Simulation summary

crystal  space group  case  functional  remark  result  lab value
TeClF₃  P4₁  -  r2SCAN+rVV10  -  net magnetic moment 0.0 μB/atom  -
Ca₅GeP₂  P2₁2₁2₁  -  DFT-r2SCAN  -  computed least direct gap 0.52 eV  -
SnSe7  P-3m1  -  r2SCAN+rVV10  -  net magnetic moment 0.0 μB/atom  -
OsLaO₄  Cmc2₁  -  DFT-HSE06  -  net magnetic moment 0.0 μB/atom  -
RuNa₄O₄  I4/m  double counting: following, bands: pbesol, kelvin: 600  PBEsol+DMFT at 600 K with no U on the anions  -  magnetic ions' share of the states at the poorer edge of the gap by DMFT, taken as 0 if there is no gap or a wide band sets it 0.00 %  -
Ti8Fe16AlSi7  Fm-3m  -  DFT-r2SCAN  -  volume 11 Å³/atom  -
Fe₈Nb₃Mg  P3m1  double counting: fixed, bands: pbesol, kelvin: 600  PBEsol+DMFT at 600 K with a fixed double counting, paramagnetic  -  paramagnet's gap by DMFT 0.0 eV; mass enhancement by DMFT 2.12; electronic heat capacity coefficient γ by DMFT, per formula unit 117.3 mJ/(mol K²); paramagnet's largest lasting local moment along one axis by DMFT 0.96 μB; largest instantaneous local moment along one axis by DMFT 2.03 μB  -
Be3(BO3)2  R-3c  -  DFT-r2SCAN  -  net magnetic moment 0.0 μB/atom  -
PdMn₆Ta  Amm2  (013) surface plane  DFT-r2SCAN  -  surface energy 1.9 J/m2  -
BaSr5As3  Cmmm  -  DFT-r2SCAN  -  density 3.43 g/cm³; energy above competing phases 106 meV/atom; cohesive energy 3.21 eV/atom; states at Fermi level 0.22 per eV per atom  -
SiS₃  P2₁/c  -  r2SCAN+rVV10  -  volume 24 Å³/atom  -
CrMnCuO₄  Imma  -  r2SCAN+U  -  bulk modulus 177 GPa  -
SnMnZn₂O₆  P1̄  -  r2SCAN+U+rVV10  -  volume 11 Å³/atom  -
Ni7B  Pnma  -  DFT-r2SCAN  the magnetic order is undecided  net magnetic moment 0.0 μB/atom  -
Al₂AuCr  Pmmn  -  DFT-r2SCAN  the magnetic order is undecided  net magnetic moment 0.1 μB/atom  -
Zr₂CuN₃  R3̄m  -  DFT-r2SCAN  -  net magnetic moment 0.0 μB/atom  -
Co₃BaN₂  P3̄m1  -  DFT-PBEsol  the magnetic order is undecided  net magnetic moment 0.0 μB/atom  -
Pt2ScInTe5  C2/m  -  r2SCAN+rVV10  -  density 8.39 g/cm³; energy above competing phases 20 meV/atom; cohesive energy 4.23 eV/atom; states at Fermi level 0.19 per eV per atom  -
Be2As2O7  Cmmm  (100) surface  DFT-PBEsol  -  surface energy 0.5 J/m2  -
rutile molybdenum dioxide  P4₂/mnm  -  DFT-HSE06  -  volume 11 Å³/atom  volume = 11.02 Å³/atom (diffraction)
Fe₄BaO₇  C2/c  -  r2SCAN+U  -  density 4.18 g/cm³; energy above competing phases 45 meV/atom  -
Co3Mn4SiO13(OH)3  P1  -  DFT-HSE06  -  computed band gap 2.5 eV  -
Zr5NbC5  C2/m  -  PBEsol+DMFT at 600 K with a fixed double counting, paramagnetic  -  paramagnet's gap by DMFT 0.0 eV; mass enhancement by DMFT 1.00; electronic heat capacity coefficient γ by DMFT, per formula unit 7.8 mJ/(mol K²); largest instantaneous local moment along one axis by DMFT 1.65 μB; paramagnet's largest lasting local moment along one axis by DMFT 0.00 μB  -
RuCrTe₃  Pmn2₁  -  r2SCAN+rVV10  -  formation energy -0.4 eV/atom  -
RuAg₂CO₂F₆  P1̄  -  HSEsol  -  computed band gap 2.3 eV  -
SnSc₂Se₅  C2/m  -  r2SCAN+rVV10  -  computed least direct gap 0.77 eV  -
Pd₅C₃Bi  C2/c  -  DFT-r2SCAN  -  formation energy 0.0 eV/atom  -
Fe₄S₃  P4/nmm  -  r2SCAN+rVV10  -  formation energy -0.4 eV/atom  -
WAl₂O₅  P2₁/c  -  DFT-r2SCAN  -  density 6.96 g/cm³; energy above competing phases 55 meV/atom; cohesive energy 6.48 eV/atom; states at Fermi level 0.05 per eV per atom  -
C₁₂H₈N₄S₂  P2₁/c  (001) surface plane  r2SCAN+rVV10  -  surface energy 0.1 J/m2  -
NiFe₃Y₆  Cm  -  DFT-r2SCAN  -  volume 24 Å³/atom  -
Ga₂PdO₅  C2/m  -  DFT-r2SCAN  -  computed band gap 1.9 eV  -